{"formula": "Zr3Mo", "sg": "Immm", "xc": "r2SCAN", "lowest q = 0 optical phonon frequency ν_opt (minus sign if imaginary) [cm-1]": -49.51}
{"formula": "Bi2CdSe2Te2", "sg": "C2", "xc": "HSE06", "lowest q = 0 optical phonon frequency ν_opt (minus sign if imaginary) [cm-1]": 33.02}
{"formula": "Mg3Nd", "sg": "Fm-3m", "xc": "SOGGA", "lowest q = 0 optical phonon frequency ν_opt (minus sign if imaginary) [cm-1]": 167.7}
{"formula": "Se4TiZr", "sg": "P2/m", "case": "uniaxial strain ∥ [010]: -2%", "xc": "r²SCAN+D3(BJ)", "lowest q = 0 optical phonon frequency ν_opt (minus sign if imaginary) [cm-1]": -67.43}
{"formula": "marcasite-type FeSe2", "sg": "Pnnm", "case": "+3% biaxial strain in the (010) plane", "xc": "PBEsol", "lowest q = 0 optical phonon frequency ν_opt (minus sign if imaginary) [cm-1]": 143.9, "average κ_L at 300 K [W/m·K]": 19.68, "average lattice thermal conductivity of the isotopically pure crystal at 300 K [W/m·K]": 22.79, "lab value": "unstrained FeSe2 (Pnnm): thermal conductivity = 7.96 W/(m K) (polycrystal, 99.7% dense, 300 K, less the electrons' part, laser flash)"}
{"formula": "Cd2HgZnTe4", "sg": "P-4m2", "xc": "LDA", "lowest q = 0 optical phonon frequency ν_opt (minus sign if imaginary) [cm-1]": 22.16}
{"formula": "AlAuS2", "sg": "I-42d", "xc": "SevenNet-l3i5 (machine-learned potential)", "lowest q = 0 optical phonon frequency ν_opt (minus sign if imaginary) [cm-1]": -42.24}
{"formula": "C2CuNa", "sg": "P4/mmm", "xc": "vdW-DF3-opt2", "lowest q = 0 optical phonon frequency ν_opt (minus sign if imaginary) [cm-1]": 88.71}
{"formula": "Ru5Si", "sg": "Cmmm", "xc": "PET-OMat-S (machine-learned potential)", "lowest q = 0 optical phonon frequency ν_opt (minus sign if imaginary) [cm-1]": 57.03}
{"formula": "ClIO2Tl2", "sg": "Pmm2", "case": "(001) biaxial strain, ε = +2.4%", "xc": "rVV10", "lowest q = 0 optical phonon frequency ν_opt (minus sign if imaginary) [cm-1]": 26.49}
{"formula": "InZn3Zr2", "sg": "Pmm2", "xc": "SevenNet-0 (machine-learned potential)", "lowest q = 0 optical phonon frequency ν_opt (minus sign if imaginary) [cm-1]": 59.56}
{"formula": "Al3GaO4", "sg": "P1", "case": "uniaxial strain ∥ [001]: -1.2%", "xc": "r2SCAN", "lowest q = 0 optical phonon frequency ν_opt (minus sign if imaginary) [cm-1]": 140.3, "mean clamped-ion dielectric constant": 3.877, "static refractive index n(0) averaged over directions": 1.969}
{"formula": "Hf2HgPt2Zn", "sg": "C2/m", "case": "(001) biaxial strain, ε = -0.8%", "xc": "SevenNet-l3i5 (machine-learned potential)", "lowest q = 0 optical phonon frequency ν_opt (minus sign if imaginary) [cm-1]": 38.78}
{"formula": "Cd2Te7Zn5", "sg": "R3m", "xc": "r2SCAN", "lowest q = 0 optical phonon frequency ν_opt (minus sign if imaginary) [cm-1]": 20.06, "average κ_L at 300 K [W/m·K]": 5.365, "κ_L perpendicular to c at 300 K [W/m·K]": 6.107, "κ_ph ∥ c at 300 K [W/m·K]": 3.879, "average lattice thermal conductivity of the isotopically pure crystal at 300 K [W/m·K]": 5.509}
{"formula": "dititanium nitride", "sg": "P63/mmc", "xc": "PBEsol", "lowest q = 0 optical phonon frequency ν_opt (minus sign if imaginary) [cm-1]": -34.25}
{"formula": "Ga2In2NSb3", "sg": "P3m1", "case": "[11-20], [0001] shear strain component = +1.2%", "xc": "PBEsol", "lowest q = 0 optical phonon frequency ν_opt (minus sign if imaginary) [cm-1]": 24.52}